How well do first-principles methods describe CdI2-type FeBr2?

Volume. Calculations give 24.21 Å³/atom with rev-vdW-DF2, 28.9 Å³/atom with PBE, 24.6 Å³/atom with r2SCAN+rVV10, 22.46 Å³/atom with LDA, 27.22 Å³/atom with vdW-DF and 25.03 Å³/atom with rVV10. In the lab it is 25.63 Å³/atom (293 K, diffraction).

Cohesive energy. Calculations give 2.99 eV/atom with PBE and 3.33 eV/atom with r2SCAN+rVV10. In the lab it is 3.09 eV per atom (heats of formation).

Lattice constant a. Calculations give 3.701 Å with r2SCAN+rVV10, 3.747 Å with rVV10 and 3.674 Å with rev-vdW-DF2. Experiment gives 3.74 Å (CdI2 type), 3.78 Å and 3.776 Å (CdI2-type).